DFT results

Formula  Symmetry  Case  Theory  Theoretical band-gap energy [eV]  measured
Pt4Ni4Ga  -  (100) film, about 8 Å thick (on the ordered crystal's own axes), with Fe for the outermost Ni  PBEsol+DMFT  0.00  -
Co-Cu-Al compound Co$_3$CuAl$_4$  P2/m  (110)-oriented surface, thickness t = 4.6 Å  DFT-HSE06  0.00  -
Pt2AuAg3  P-3m1  (0001) surface, 21.2 Å film  DFT-HSE06  0.00  -
BaNb$_2$O$_6$ (barium metaniobate)  C2/m  (010)-oriented surface, thickness t = 7.8 Å  HISS  5.97  bulk BaNb2O6 (C2221): band gap = 3.84 eV (powder, diffuse reflectance)